## SrRhGa in P4/nmm, -1.5% biaxial strain in the (001) plane
MACE-MPA-0 (machine-learned potential) results
remark: without LO-TO splitting
highest phonon wavenumber at q = 0 (without LO–TO splitting): 213 cm⁻¹

## Ca3La2 in R-3m, at 6 GPa
DFT-r2SCAN results
remark: without LO-TO splitting
highest phonon wavenumber at q = 0 (without LO–TO splitting): 198 cm⁻¹

## Swarts reagent in Ama2, at 2 GPa
rVV10 results
remark: doubtful: it relaxed to a cell whose proportions differ from the given one's by over 8%; without LO-TO splitting
highest phonon wavenumber at q = 0 (without LO–TO splitting): 510 cm⁻¹

## HfCoNiSi3 in R3m
DFT-r2SCAN results
remark: without LO-TO splitting
highest phonon wavenumber at q = 0 (without LO–TO splitting): 348 cm⁻¹

## Ga2AlBSb4 in P3m1, -1% biaxial strain in the (0001) plane
DFT-r2SCAN results
remark: without LO-TO splitting
highest phonon wavenumber at q = 0 (without LO–TO splitting): 531 cm⁻¹

## BaHOI in P63mc
optB88-vdW results
remark: without LO-TO splitting
highest phonon wavenumber at q = 0 (without LO–TO splitting): 3455 cm⁻¹

## TiRuIrIn in F-43m
DFT-r2SCAN results
remark: without LO-TO splitting
highest phonon wavenumber at q = 0 (without LO–TO splitting): 219 cm⁻¹

## LaRhGe3 in I4mm, on the lattice of LaCoGe3
DFT-HSE06 results
remark: without LO-TO splitting
highest phonon wavenumber at q = 0 (without LO–TO splitting): 293 cm⁻¹
expt.: unstrained LaRhGe3 (body-centred tetragonal, non-centrosymmetric, I4mm): highest zone-centre phonon 267.1 cm⁻¹ (single crystal, 10 K, Raman scattering)

## Rb6Au2IBr3 in C2
DFT-PBEsol results
remark: without LO-TO splitting
highest phonon wavenumber at q = 0 (without LO–TO splitting): 96 cm⁻¹

## CsNaHgSe2 in I-4m2
DFT-r2SCAN results
remark: without LO-TO splitting
highest phonon wavenumber at q = 0 (without LO–TO splitting): 228 cm⁻¹

## HfTaNiSi3 in Amm2
MACE-MPA-0 (machine-learned potential) results
remark: without LO-TO splitting
highest phonon wavenumber at q = 0 (without LO–TO splitting): 338 cm⁻¹

## Y2In2AlN5 in R-3m
DFT-HSE06 results
remark: without LO-TO splitting
highest phonon wavenumber at q = 0 (without LO–TO splitting): 660 cm⁻¹

## NiAlH6 in R-3
DFT-r2SCAN results
remark: without LO-TO splitting
highest phonon wavenumber at q = 0 (without LO–TO splitting): 2016 cm⁻¹

## ScAgPtZn in F-43m
PET-OMat-S (machine-learned potential) results
remark: without LO-TO splitting
highest phonon wavenumber at q = 0 (without LO–TO splitting): 222 cm⁻¹

## Pt3Rh in Pm-3m
DFT-PBEsol results
remark: without LO-TO splitting
highest phonon wavenumber at q = 0 (without LO–TO splitting): 211 cm⁻¹

## Zr5VAu2 in P-4m2
DFT-HSE06 results
remark: not the ground state; without LO-TO splitting
highest phonon wavenumber at q = 0 (without LO–TO splitting): 240 cm⁻¹

## ScAuC2 in Amm2
DFT-HSE06 results
remark: without LO-TO splitting
highest phonon wavenumber at q = 0 (without LO–TO splitting): 1556 cm⁻¹

## Mg2CdZnO4 in R-3m
DFT-PBEsol results
remark: without LO-TO splitting
highest phonon wavenumber at q = 0 (without LO–TO splitting): 598 cm⁻¹

## HfCu3 in Pm-3m
DFT-PBEsol results
remark: without LO-TO splitting
highest phonon wavenumber at q = 0 (without LO–TO splitting): 179 cm⁻¹

## Y2Si2O7 in Fd-3m
DFT-HSE06 results
remark: without LO-TO splitting
highest phonon wavenumber at q = 0 (without LO–TO splitting): 784 cm⁻¹

## cubic spinel cadmium indium oxide, +1% uniaxial strain along [001]
PBE0 results
remark: without LO-TO splitting
highest phonon wavenumber at q = 0 (without LO–TO splitting): 610 cm⁻¹

## Pd3In in Pm-3m, +1.5% biaxial strain in the (111) plane
DFT-HSE06 results
remark: without LO-TO splitting
highest phonon wavenumber at q = 0 (without LO–TO splitting): 189 cm⁻¹

## WHf3S8 in P-6m2
rVV10 results
remark: without LO-TO splitting
highest phonon wavenumber at q = 0 (without LO–TO splitting): 388 cm⁻¹

## Li2PbGeTe4 in I-42m
rev-vdW-DF2 results
remark: without LO-TO splitting
highest phonon wavenumber at q = 0 (without LO–TO splitting): 335 cm⁻¹

## argutite (germanium(IV) oxide), +1.5% shear strain between [001] and [110]
DFT-PBEsol results
remark: without LO-TO splitting
highest phonon wavenumber at q = 0 (without LO–TO splitting): 817 cm⁻¹
expt.: unstrained GeO2 (rutile-type, P42/mnm): highest zone-centre phonon 873 cm⁻¹ (300 K, micro-Raman spectroscopy)

## NiZrF6 in Fm-3m, +1.5% biaxial strain in the (001) plane, other dimensions held
DFT-HSE06 results
remark: without LO-TO splitting
highest phonon wavenumber at q = 0 (without LO–TO splitting): 643 cm⁻¹

## La6SbAs3Se2 in C2, on the lattice of Y6SbAs3Se2
DFT-r2SCAN results
remark: without LO-TO splitting
highest phonon wavenumber at q = 0 (without LO–TO splitting): 231 cm⁻¹

## CsPbCO3F in P-6m2, +1.5% biaxial strain in the (0001) plane, other dimensions held
DFT-HSE06 results
remark: without LO-TO splitting
highest phonon wavenumber at q = 0 (without LO–TO splitting): 1456 cm⁻¹
expt.: unstrained CsPbCO3F (P-6m2): highest zone-centre phonon 1407 cm⁻¹ (vibrational spectroscopy)

## SrPt3In2 in P6/mmm, on the lattice of SrPt3Al2
HISS results
remark: without LO-TO splitting
highest phonon wavenumber at q = 0 (without LO–TO splitting): 323 cm⁻¹

## B2 PdIn, +1.6% uniaxial strain along [110]
DFT (LDA) results
remark: without LO-TO splitting
highest phonon wavenumber at q = 0 (without LO–TO splitting): 157 cm⁻¹

## silicon monotelluride in Cmc21, -1% biaxial strain in the (010) plane
r2SCAN+D3(BJ) results
remark: without LO-TO splitting
highest phonon wavenumber at q = 0 (without LO–TO splitting): 517 cm⁻¹

## CdP2 in Pna21, +2.4% biaxial strain in the (001) plane, other dimensions held
DFT-HSE06 results
remark: without LO-TO splitting
highest phonon wavenumber at q = 0 (without LO–TO splitting): 459 cm⁻¹
expt.: unstrained CdP2 (P43212): highest zone-centre phonon 465.7 cm⁻¹ (single crystal, infrared reflectance)